PBE predicts that GaHgInTe4 (No. 82) (+0.75% isotropic strain within the (001) plane) has a lattice parameter a of 6.463 Å, a c-axis length of 12.11 Å, a crystallographic density D_x of 5.880 g/cm^3, a mean nearest-neighbour (NN) spacing of 2.731 Å, a shortest Ga nearest-neighbour distance of 2.676 Å and a longest Ga bond length in the first coordination shell of 2.676 Å.
RPBE gives cubic BaZrO3 (Pm-3m) (-2% uniaxial strain along [111]) a computed minimum direct energy gap of 3.226 eV. Measurements on unstrained BaZrO3 (cubic perovskite, Pm-3m) find a smallest direct gap of 4.86 eV (UV-visible transmittance).
PBEsol gives Lu2CoTiO6 (Fm-3m) an electronic density of states at the Fermi level N(E_F) of 0.235 states/eV per atom, a spin polarization near the Fermi level of 84.35 % and a largest local spin magnetic moment μ_spin of 0.735 μ_B.
r2SCAN+D3(BJ) gives Mo3NbS8 (No. 187) a DOS near E_F (about ±0.4 eV) of 0.194 states/eV per atom.
LDA gives Heusler GeMnNi2 (No. 225) (at 5 GPa) a net magnetic moment μ of 0.90 μ_B/atom.
PBEsol gives IrMoO9W (No. 99) (at 3 GPa) an atomic volume of 13.2 Å³/atom.
LDA (VWN) gives S3Se3Sn2Ti (No. 156) (remark: doubtful) a DOS near E_F (about ±0.2 eV) of 0.115 states/eV per atom.
AM05 predicts that Ge has a DOS near E_F (about ±0.2 eV) of 0.015 states/eV per atom, a Voigt–Reuss–Hill shear modulus of 49.88 GPa, an E_Hill of 121.3 GPa, an elastic stiffness coefficient c44 of 62.40 GPa, an aggregate shear-wave velocity V_S of 3.117 km/s and a Debye temperature derived from elastic moduli of 358.4 K. When Ge (Fd-3m) is measured, the shear modulus is 54.5 GPa (isotropic aggregate from single-crystal elastic constants), the Young's modulus is 129 GPa, the C44 is 68.3 GPa (single crystal, 300 K), the transverse speed of sound is 3.1 km/s (293 K) and the Debye temperature is 360 K (approximate value).